Computed values

Q: What does DFT (r2SCAN) give for orthorhombic ordered Sr₀.₅Ca₀.₅TiO₃ (space group Cmmm, orthorhombic)?
A: The volume is 11.6 Å³/atom.

Q: What does PBE+D3(BJ) give for orthorhombic ordered MoS₁.₅Te₀.₅ (space group Imm2, orthorhombic)?
A: The density is 6.001 g/cm³, the mean distance to the nearest neighbour is 2.450 Å, the lattice constant a is 3.229 Å, the lattice constant b is 25.67 Å, the lattice constant c is 5.552 Å and the mean distance from the Mo site to its 6 nearest neighbours is 2.481 Å.

Task: estimate the DFT (PBEsol) result for trigonal ScLuO₃ (space group P3̄m1, trigonal).
Answer: elastic constant C13 121.3 GPa, elastic constant C33 212.4 GPa, elastic constant C44 98.43 GPa, Poisson's ratio (Hill average) 0.386, longitudinal speed of sound in a polycrystal 5.501 km/s and transverse speed of sound in a polycrystal 2.371 km/s

Task: estimate the MACE-MPA-0 (machine-learned potential) result for Cd2HgZnS4 (space group Cm).
Answer: volume 23.3 Å³/atom

Task: estimate the DFT (PBE) result for hexagonal Y₅Si₃C (space group P6₃/mcm, hexagonal) (+3.6% [11̄00] uniaxial strain).
Answer: energy relative to the unstrained cell 10.49 meV/atom and uniaxial stress, positive in tension 4.349 GPa

Q: What does DFT-LDA give for CoNiSnSi (space group P4mm)?
A: The calculated band gap is 0.00 eV.

Q: What does Stillinger-Weber (force field) give for trigonal ordered Cd₀.₅Zn₀.₅S (space group P3m1, trigonal)?
A: The volume is 22.2 Å³/atom.

Task: estimate the TPSS result for α-NaFeO2-type KBiS₂.
Answer: volume 27.7 Å³/atom
Experimentally, it has a volume of 27.18 Å³/atom (293 K, diffraction).